hexagonal CoAs₆Te₂ (P-62m)
functional: LDA
atomic volume: 20.3 Å3/atom

sperrylite (PtAs₂)
functional: PET-MAD-S 1.6 (machine-learned potential)
ΔEf: -0.59 eV atom⁻¹
experiment: formation enthalpy -176 kJ/mol (give or take 0.051, at 298 K, from decomposition pressures by torsion effusion)

tetragonal Bi₂O₂Te (I4/mmm)
functional: rSCAN
theoretical band gap Eg: 0.20 eV

orthorhombic Pb₇C (Amm2)
functional: r2SCAN
ρ: 9.189 g cm⁻³
average distance from each atom to its closest neighbor: 2.707 Å
lattice parameter along the a axis: 3.570 Å
lattice constant b: 8.645 Å
unit-cell parameter c: 17.13 Å

tetragonal SiC₃ (P-4m2), biaxially strained by +4.5% in the (001) plane
functional: Tersoff (force field)
atomic volume: 9.4 Å3/atom

γ-Ge₃N₄
functional: PBE
remark: doubtful
hole effective mass (harmonic mean over directions): 0.946 m_e

Pb2STe (R-3m), -0.5% biaxial strain in the (11-20) plane
functional: optB88-vdW
total energy per atom referenced to zero strain: 0.413 meV per atom
avg. in-plane stress (+ = tension): -0.414 GPa

KRbCr2O3 (R-3m), at 3 GPa
functional: HSE06
net magnetic moment μ: 1.08 μB/atom

Mg3Zn5S7Se (P3m1), -1% biaxial strain in the (11-20) plane
functional: HSE06@PBE
theoretical minimum direct energy gap: 2.848 eV

TaV₂ Laves phase (Fd-3m)
functional: vdW-DF-cx
density of states within about 0.2 eV of the Fermi energy: 1.344 states/eV per atom

rhombohedral ZnSiN₂ (R3m), biaxially strained by -3% in the (10-10) plane
functional: HSE06
theoretical band gap Eg: 1.86 eV

rhombohedral MnSnCl₆ (R3), (0001) plane strained biaxially by +3%, remaining dimensions unchanged
functional: BLYP
max. atomic spin moment ms: 4.340 μB

pyrite-type OsTe₂
functional: PBEsol
ρ: 11.32 g cm⁻³
average distance from each atom to its closest neighbor: 2.645 Å
lattice parameter along the a axis: 6.394 Å
⟨d⟩ from the Te site to its 4 NNs: 2.694 Å
experiment: a = 6.37 Å (C2 (pyrite type))

tetragonal KCoO₂ (I-4), biaxially strained by +1.5% in the (001) plane
functional: PBE
lattice parameter along the a axis: 5.851 Å
unit-cell parameter c: 7.090 Å
ρ: 3.558 g cm⁻³
average distance from each atom to its closest neighbor: 2.087 Å
smallest first-neighbour distance of potassium: 2.814 Å
(001) out-of-plane strain: -2.568 %
experiment: unstrained KCoO2 (tetragonal, P4/nmm): density 3.65 g/cm³ (powder, directly measured, not X-ray density)

monoclinic ordered Ga₀.₅Al₀.₅As (Cm), R3m ordering
functional: PBEsol
remark: doubtful: it includes the strain energy of another functional's geometry
total energy with respect to the P1-ordered phase: -0.619 meV per atom

hexagonal Ti₆VSiC₄ (P-6m2), (10-10) plane strained biaxially by +3%, remaining dimensions unchanged
functional: PBEsol
average distance from each atom to its closest neighbor: 2.220 Å
smallest first-neighbour distance of vanadium: 2.948 Å
longest V–neighbour distance in the first coordination sphere: 3.102 Å

orthorhombic ordered SnZr₀.₅Ti₀.₅O₃ (Pmm2)
functional: rVV10
theoretical band gap Eg: 1.55 eV

monoclinic ordered Mg₀.₇₅Zn₀.₂₅O (C2/m), applied [100]–[010] shear of +4.5%
functional: PBEsol
theoretical band gap Eg: 3.15 eV

rhombohedral HfTi₄Nb₂N₇ (R3m), cell parameters taken from HfTi₄V₂N₇
functional: PBEsol
density of states within about 0.4 eV of the Fermi energy: 0.376 states/eV per atom

monoclinic HfZr₂N₃ (C2/m), -3% strain applied along the [001] axis
functional: SevenNet-0 (machine-learned potential)
total energy per atom referenced to zero strain: 8.128 meV per atom
uniaxial tensile stress (negative in compression): -7.161 GPa

monoclinic CuInW₂O₈ (P2), +1% strain applied along the [001] axis
functional: PBE
remark: doubtful
electron effective mass m*: 1.94 m_e

hexagonal ordered VS₁.₅Se₀.₅ (P-6m2)
functional: PBE+D3(BJ)
net magnetic moment μ: 0.26 μB/atom

ZnPbSe2 (R-3m)
functional: PET-OMAD-S (machine-learned potential)
lowest zone-centre optic mode frequency (negative when imaginary): 38.36 cm⁻¹

InSbSe2Te (R3m)
functional: PBE+D3(BJ)
G_VRH: 14.06 GPa
Hill-averaged Young's modulus: 37.54 GPa
elastic stiffness constant C11: 78.73 GPa
elastic stiffness constant C12: 35.01 GPa
elastic stiffness constant C13: 25.00 GPa